With DFT-r2SCAN, we obtain for Sn2Si2CGe3 (space group Amm2) (-1.5% uniaxial strain along [001]) (remark: doubtful: the k-mesh, or the interpolation on it, may be too coarse) a density of states within about 0.2 eV of the Fermi energy of 0.117 states/eV per atom.
Calculations on La2OS2 (space group Ibam, No. 72) with DFT-PBEsol (remark: doubtful) yield an average electronic part of the relative permittivity of 6.682 and an isotropically averaged refractive index n(λ → ∞) of 2.585.
Calculations on CdHg2S2Se (space group C2) with DFT-PBEsol yield a hole effective mass mh* harmonically averaged over directions of 0.680 m₀, a VRH shear modulus G of 14.93 GPa, an aggregate Young's modulus Y (VRH) of 38.36 GPa, an isotropic Poisson ratio (VRH) of 0.284 and a polycrystalline P-wave velocity of 2.536 km s⁻¹.
Calculations on Rb2KTeH (space group P4/mmm) with DFT-r2SCAN yield a me* of 0.45 m₀.
Calculations on Zr2Si2TeSe (space group P4mm, No. 99) with DFT-PBEsol yield a bulk modulus of 87 GPa.
With evGW0@r²SCAN, we obtain for KNa4CuO2Se (space group P4/mmm, No. 123) a calculated band gap Eg of 3.6 eV.
With DFT-r2SCAN, we obtain for MgSbSe2Br (space group C2/m, No. 12) a unit-cell parameter a of 13.23 Å, a lattice constant b of 3.952 Å, a lattice parameter c of 10.15 Å, a volumetric mass density of 4.806 g/cm3, an average nearest-neighbor distance ⟨dNN⟩ of 2.646 Å and a β angle of the conventional unit cell of 90.22 deg.
Calculations on wurtzite InAs (space group P63mc, No. 186) with vdW-DF3-opt2 yield a mean atomic volume of 29 Å³ per atom. As measured, InAs (F-43m) has a volume of 27.79 Å³/atom (diffraction).